DFT results

Formula; Space group; Case; Functional; Remark; Result; experiment
LaTiNi₂Ge₂; P3̄m1, #164; (0001)-plane biaxial strain: +3%; r2SCAN; -; theoretical band gap 0.00 eV; -
Bi₃RuSc₂O₉; P3̄m1, #164; -; PBEsol; -; cell volume per atom 12.9 Å³/atom; -
MgSc2Fe; P4/mmm; +1% biaxial strain in the (001) plane; PBEsol; without LO-TO splitting; highest Γ-point phonon frequency 286 cm⁻¹; -
CaIn2GeCl6; R3; -; PET-OMAD-S (machine-learned potential); -; "shear modulus (VRH average) 8.42 GPa; Young's modulus (Voigt–Reuss–Hill average) 22.55 GPa; C11 41.52 GPa; C12 25.84 GPa; C13 18.28 GPa; C33 22.07 GPa"; -
TaC; Cmcm, #63; -; PET-MAD-S 1.6 (machine-learned potential); -; cell volume per atom 12.3 Å³/atom; TaC (Fm-3m): volume = 11.04 Å³/atom (diffraction)
PtNi₂Ge; I4̄m2, #119; -; PBEsol; -; cell volume per atom 12.4 Å³/atom; -
CrPtAl; P6₃/mmc, #194; -; PBEsol+DMFT; not the ground state; theoretical band gap 0.00 eV; -
CaYB₂S₆; R3̄, #148; at 1 GPa; r2SCAN; -; theoretical band gap 0.00 eV; -
In2BiP; P-4m2; -; r2SCAN; -; "mass per unit volume 6.161 g/cm3; average nearest-neighbor distance 2.686 Å; lattice parameter along the a axis 4.458 Å; lattice constant c 6.370 Å; avg. NN distance at the P site (4 neighbors) 2.628 Å"; -
VSn2PtS8; P2/m; -3.6% uniaxial strain along [100]; PBEsol+DMFT; -; "largest long-lived d-shell local moment in the paramagnetic state 0.986 μB; largest instantaneous d-shell moment m_inst 1.925 μB; mass enhancement m*/m 1.986"; -
Au4Si; I-42m; -; r2SCAN; -; electronic DOS in a window of about ±0.2 eV centered on the Fermi energy 0.101 states/eV per atom; -
PbSiP2; I-42d; -; PBEsol; doubtful: the gap is so narrow that the bands may be crossed or inverted; theoretical band gap 0.05 eV; -